At the rev-vdW-DF2 level, ordered WSe1.5Te0.5 [C2/m] shows a calculated smallest direct gap of 1.131 eV.
At the HSEsol level, the (001) face of cadmium monoxide [P4_2/mnm] (7.2 Å thick film) shows a calculated smallest direct gap of 1.765 eV. When bulk CdO (rock salt, Fm-3m) is measured, the smallest direct gap is 2.3 eV.
According to LDA, the (010) face of ordered Ga0.5Al0.5As [Cm] (6.0 Å thick film) has a calculated smallest direct gap of 0.913 eV.
At the PBE0@PBE level, 3R-moly disulfide [R3m] shows a calculated smallest direct gap of 2.939 eV.
According to HSE06@PBE, the (001) face of β-tin difluoride [P2_12_12_1] (12.4 Å thick film) (remark: doubtful: the cells may differ in a second way, such as a distortion that only some of them made, so their differences needn't come from the stated change) has a calculated smallest direct gap of 4.924 eV.
According to PBE0@PBE, a two-dimensional crystal of CdZnCl2Br2 [Cm] (thickness 1 layer) has a calculated smallest direct gap of 5.624 eV.
According to HSE06+D3(BJ), a two-dimensional crystal of indium(II) selenide [R3m] (3L) has a calculated smallest direct gap of 1.578 eV. In the lab, bulk InSe (rhombohedral, R3m) shows a smallest direct gap of 1.35 eV.
At the HSE06@PBE level, InAl2PAs2 [I-4m2] shows a calculated smallest direct gap of 2.020 eV.
At the r2SCAN+D3(BJ) level, a sheet of I-Cu2WS4 [I-42m] (1 layer) shows a calculated smallest direct gap of 2.147 eV.
According to PBE0@PBE, the (100) surface of Cd2SeTe [Pmn21] (6.7 Å film) has a calculated smallest direct gap of 3.135 eV.
According to r2SCAN, CuBiOTe [P4/nmm] (remark: doubtful: the gap is so narrow that the bands may be crossed or inverted) has a calculated smallest direct gap of 0.477 eV.
According to HSE06, 9R-ZnS [R3m] has a calculated smallest direct gap of 3.523 eV. In the lab, ZnS (β, zincblende, F-43m) shows a band gap of 3.84 eV.
According to AM05, the (110) face of indium monoantimonide (14.1 Å thick film) has a calculated smallest direct gap of 0.387 eV. When bulk InSb (F-43m) is measured, the band gap is 0.16 eV.
At the r2SCAN level, the (100) surface of SiGeN2O [P21] (19.1 Å film) shows a calculated smallest direct gap of 3.771 eV.
According to HSE06@PBE, CsCl-type CsI [Pm-3m] has a calculated smallest direct gap of 4.674 eV. When it is measured, the band gap is 6.2 eV.
At the HSE06@PBE level, the (110) surface of InGaN2 [I-42d] (3.4 Å film) shows a calculated smallest direct gap of 2.656 eV. Experiment gives In0.5Ga0.5N (alloy, wurtzite, P63mc) a band gap of 1.75 eV (film, 295 K, optical absorption).